How well do first-principles methods describe YbNiSn (Pnma)?

Band gap: lab: 0 eV (a metal, no gap) | calculated: r2SCAN+rVV10 0.00 eV; r2SCAN 0.00 eV; HSE06 0.00 eV
Net moment: lab: 0.13 μB (saturation moment per atom, canted ferromagnetic moment); 0.283 μB (saturation moment per atom, TiNiSi type, ordered moment) | calculated: r2SCAN+rVV10 0 μB/atom; r2SCAN 0 μB/atom
Volume: lab: 19.56 Å³/atom (diffraction) | calculated: r2SCAN 20.03 Å³/atom; r2SCAN+rVV10 19.71 Å³/atom